Hf4CdN3 (P6_3/mmc), neutral N vacancy
functional: r2SCAN
change in net spin moment caused by a single vacancy: 0.00 Bohr magnetons

Cu2SiS3 (Imm2), (100) surface
functional: the study of adsorption in HSE06+D4 (starting from r2SCAN's structures)
O adsorption energy (HSE06+D4): 1.44 eV

Cu3Co9O16 (C222), interstitial O
functional: r2SCAN
binding energy of a single interstitial O atom: -1.78 eV
change in cell volume induced by one extra oxygen atom: 9.1 Å³
O-induced change in net cell magnetic moment (one atom added): -0.02 Bohr magnetons
magnitude of the volume change on inserting one O atom: 9.07 Å³

Zn2Ni6B (Fm-3m)
functional: PBEsol
average surface energy of the equilibrium crystal shape: 2.275 J/m^2
surface area fraction of the dominant form on the equilibrium crystal shape: 41 %
flatness of the equilibrium crystal shape: 1
elongation of the Wulff shape: 1
sphericity of the Wulff shape: 0.96
formation energy of a 5 nm nanoparticle: -0.046 eV atom⁻¹

Zr7Ba2O16 (11-26) (R-3)
functional: r2SCAN
E_surf: 1.10 J/m^2

ScMnBi2O6 (C2/c)
functional: HSE06
maximum on-site magnetic moment: 3.32 Bohr magnetons
net magnetization: 0.00 T
E(lowest non-FM order) − E(FM): -1 meV per magnetic atom

Gd4CaO7 (P-1), interstitial Cu
functional: r2SCAN
binding energy of a single interstitial Cu atom: -3.75 eV
change in cell volume induced by one extra copper atom: 8.8 Å³
Cu-induced change in net cell magnetic moment (one atom added): 1 Bohr magnetons

Ni7PtSi8 (P-1), (1-11) surface, no spin
functional: r2SCAN+rVV10
E_surf: 1.99 J/m^2

Ti7YSi8O28 (P1)
functional: r2SCAN+U
ΔE_f: -3.20 eV atom⁻¹

Fe8MnLi16B7O32 (C2)
functional: HSE06
V/N: 9.6 Å^3/atom

Y5Ir2O12 (C2/m)
functional: r2SCAN
K_0: 164 GPa

CuRhCa (Pnma)
functional: r2SCAN+rVV10
V/N: 17.9 Å^3/atom

TiHf2O6 (110) (P4_2/mnm)
functional: r2SCAN+rVV10
E_surf: 1.16 J/m^2

paralstonite BaCaC2O6
functional: r2SCAN+rVV10
K_0: 69 GPa
experiment: bulk modulus 60 GPa (alstonite, earlier experiment)

MoRu3 (P63/mmc), (10-13) surface
functional: r2SCAN
E_surf: 2.85 J/m^2

MnP3O9 (Cc)
functional: r2SCAN+U
V/N: 12.2 Å^3/atom
experiment: MnP3O9 (Pccn): volume 12.66 Å³/atom (diffraction)

Al6HfLi (001) (P4/mmm)
functional: r2SCAN
work function: 3.87 eV

BiK3Te3 (P2_13)
functional: r2SCAN+rVV10
V/N: 38.7 Å^3/atom
experiment: volume 39.82 Å³/atom (diffraction)

AlZn2Ta (P4/mmm)
functional: derived from r2SCAN, and from the RPA on the lowest face (on RPBE's orbitals, with r2SCAN's relaxation)
product of shear modulus and interatomic spacing divided by the surface energy in the random phase approximation: 11.7

RuNi (001) (P4/mmm), no spin
functional: r2SCAN
E_surf: 2.77 J/m^2

Rh3Mg (Pm-3m)
functional: r2SCAN
crystallographic density D_x: 9.74 g/cm³
E_hull (compound itself excluded from the hull): 71 meV atom⁻¹
atomization energy per atom: 4.70 eV atom⁻¹
D(E_F): 1.03 per eV per atom

ferroelectric LiNbO3 (R3c), neutral Nb vacancy, Nb-rich
functional: r2SCAN
E_form: 13.81 eV

AuCo2Te4 (Fd-3m)
functional: r2SCAN+rVV10
ΔE_f: -0.15 eV atom⁻¹

layered MnLi2O3 (C2/m)
functional: r2SCAN
ΔE_f: -2.25 eV atom⁻¹
experiment: formation enthalpy -1230 kJ/mol (powder, quoted experimental value)